Calculated properties

* hafnium oxide (space group No. 137), sheared by +4.5% between the [001] and [100] axes: PET-OMat-S (machine-learned potential) (remark: without LO-TO splitting) top optical phonon 664 cm⁻¹ [measured: unstrained HfO2 (P21/c): highest zone-centre phonon = 773 cm⁻¹ (Raman scattering)]
* InNPTl (space group No. 160): GGA-PBEsol volume 20.9 Å³ per atom
* HfS$_{4}$Sn (space group No. 164): r2SCAN+rVV10 energy of formation -1.23 eV per atom
* hafnium germanate (space group No. 12): LDA+U hole mass (harmonic mean over directions) 2.236 m_e